Simulation summary

Formula  Space group  System  Theory  Remark  Result  measured
R-Nb2O5  -  -  MACE-MPA-0 (machine-learned potential)  -  mean atomic volume 14.7 Å^3/atom  volume 14.64 Å³/atom (diffraction)
hexagonal PdNiSi  P-62m  -  DFT-PBE  -  mean atomic volume 12.8 Å^3/atom  -
orthorhombic Ir5Co3Al8  Amm2  Pd_Ir center (site 2 of 5), 20% Pd-doped  DFT (LDA)  -  lattice constant a 2.916 Å; unit-cell parameter b 5.805 Å; unit cell dimension c 23.60 Å; doped-site bond distance d_avg, averaged over the 8 nearest neighbours 2.579 Å; relative change in volume per atom 0.544 %  -
rhombohedral RuCuAl4  R-3m  -  DFT-PBEsol  -  lattice constant a 4.083 Å; unit cell dimension c 20.30 Å; volumetric mass density 4.633 g/cm^3; avg. NN distance r_NN 2.502 Å; shortest interatomic distance 2.498 Å  -
hexagonal FeSe (11-20) surface  P6_3/mmc  5.6-Å-thick slab  MACE-MPA-0 (machine-learned potential)  -  specific surface energy 0.52 J/m^2  -
Sr3ZrNb2O9  P-3m1  -  DFT-PBE  -  mean atomic volume 13.8 Å^3/atom  -
rhombohedral Ir4Cd (10-11) surface  R-3m  4.7-Å-thick slab  DFT-PBEsol  -  electron work function 5.10 eV  -
ZrNiSi2  Pmn21  (100) surface, 5.8 Å film  DFT-PBE  -  electron work function 4.14 eV  -
GeSi3C3Sn  P3m1  neutral Si vacancy (site 1 of 3), 32-atom cell  DFT (LDA)  -  N(E) within ~0.4 eV of E_F 0.170 states/eV per atom  -
2H-MoS2  -  neutral S_i center, 24-atom simulation cell, Mo-rich chemical potentials  PW91  doubtful: it includes the strain energy of another functional's geometry  E_f 4.83 eV  -
WZ InAs  -  neutral As_In center, supercell size: 36 atoms  DFT-r2SCAN  -  average outward relaxation of the first-neighbor shell around the defect -0.022 Å; greatest distance moved by any host atom 0.037 Å  -
CdSnSb2  P3m1  (11-20) surface, 9.2 Å film  DFT (LDA)  -  ionization potential (IP) 4.81 eV  -
cubic MgAl2  Fd-3m  neutral V_Al center, supercell size: 48 atoms  SCAN  -  N(E) within ~0.4 eV of E_F 0.418 states/eV per atom  -
trigonal SnPt2Se6  P-3m1  -  r²SCAN+D3(BJ)  -  lattice constant a 3.757 Å; unit cell dimension c 16.75 Å  -
monoclinic HfZrSnGeO8  Pm  -  DFT-PBE  -  harmonic average of the effective mass of holes over crystal directions 1.817 m0; alloy formation enthalpy from the P2/m parent compounds HfSn2GeO8 and HfZr2GeO8 -1.066 meV per atom  -
monoclinic SnBeS2  Cm  nanosheet, layer count 4  r²SCAN+D3(BJ)  doubtful  ionization potential (IP) 6.27 eV  -
cubic MnZn  Pm-3m  -  DFT-PBEsol  -  N(E) within ~0.2 eV of E_F 0.535 states/eV per atom; Fermi velocity averaged over the Fermi surface 3.067 10⁵ m/s; max. atomic spin moment m_s 2.714 μ_B  Mn0.50Zn0.50 (alloy, β1, CsCl type, Pm-3m): ordered moment 3.4 μB (for Mn, canted, total Mn moment, neutron diffraction)
orthorhombic SnSi9Ge2  Fmm2  -  PET-MAD-S 1.6 (machine-learned potential)  -  heat of formation 0.16 eV/atom  -
orthorhombic Hf3Zr  Pmm2  -  WC  -  N(E) within ~0.4 eV of E_F 0.933 states/eV per atom  -
Mn2Mo3O8  P63mc  Cu substituting for Mn (3-fold site), 1 in 4  DFT-PBEsol  not the ground state  relative change in volume per atom -0.947 %  -
tetragonal IrO2  P4_2/mnm  neutral O_i center, 24-atom simulation cell, O-rich chemical potentials  DFT-PBEsol  doubtful: it includes the strain energy of another functional's geometry  E_f 3.11 eV  -
trigonal AlBN2 (11-20) surface  P3m1  8.6-Å-thick slab  PW91  doubtful: it includes the strain energy of another functional's geometry  specific surface energy 0.95 J/m^2  -
thortveitite (Sc2Si2O7)  -  -  DFT (LDA)  -  theoretical direct gap E_g,dir 4.585 eV  -
orthorhombic Cu12Sn2SiGe  Fmm2  -  DFT-PBE  -  N(E) within ~0.4 eV of E_F 0.260 states/eV per atom; alloy formation enthalpy from the Pmm2 parent compounds Cu6SnGe and Cu6SnSi 0.349 meV per atom  -